Simulation summary

Compound; Space group; Functional; Volume [Å³ per atom]; experiment
CaCo2MnO6; P63/m; r2SCAN meta-GGA; 11.3; -
NaCu3S3; P-6m2; r2SCAN meta-GGA; 17.1; -
Li2CdZnSb2; I-42d; r2SCAN+rVV10; 22.6; -
K2NiCl5; P4/mmm; r2SCAN+U+rVV10; 26.4; -
Ti8Zr; P6/mmm, #191; r2SCAN meta-GGA; 17.8; -
Cs3O3Sb; P2_13, #198; r2SCAN+rVV10; 26.7; volume 27.24 Å³/atom (293 K, diffraction)
antiperovskite Ca3NPb; -; r2SCAN meta-GGA; 23.6; -
La3Ni2B2N3; I4/mmm; DFT (PBE); 14.2; volume 14.38 Å³/atom (diffraction)
chalcopyrite copper aluminum diselenide; I-42d, #122; DFT (PBE); 22.2; volume 21.54 Å³/atom (diffraction)
BiH2ILi6; P6_3/mmc, #194; r2SCAN+rVV10; 15.6; -
AgCu2I3; Cmme, #67; r2SCAN+rVV10; 28.3; -
Ge11Mg2O30Pb6; P3, #143; r2SCAN+rVV10; 12.8; -
La2S4Sn; I-42d, #122; r2SCAN+rVV10; 23.8; -
Yb2AsI; R-3m; r2SCAN meta-GGA; 29.0; -
Ba2ZnO2I2; C2/m; r2SCAN meta-GGA; 28.1; -
NaLi3TiO4; I222; r2SCANh; 11.2; -
La2Ru2Rh3B4; Fmmm; r2SCAN meta-GGA; 14.2; -
ordered FeSe0.5S1.5; Pm, #6; r2SCAN+rVV10; 14.1; -
KPt4Ga2; I4/mcm; r2SCAN meta-GGA; 18.5; -
lithium monosilicide; P-43m, #215; r2SCAN+rVV10; 18.6; LiSi (I41/a): volume 15.70 Å³/atom (293 K, diffraction)
CuNdS2; P2_1/c, #14; DFT (PBE); 20.1; volume 19.83 Å³/atom (diffraction)
AlFe4LiO8; C2/m, #12; r2SCAN meta-GGA; 9.9; -
LiSbSr; P6_3/mmc, #194; LAK; 29.1; LiSbSr (Pnma): volume 27.29 Å³/atom (diffraction)
orthorhombic copper germanate; -; rev-vdW-DF2; 12.3; volume 11.95 Å³/atom (diffraction)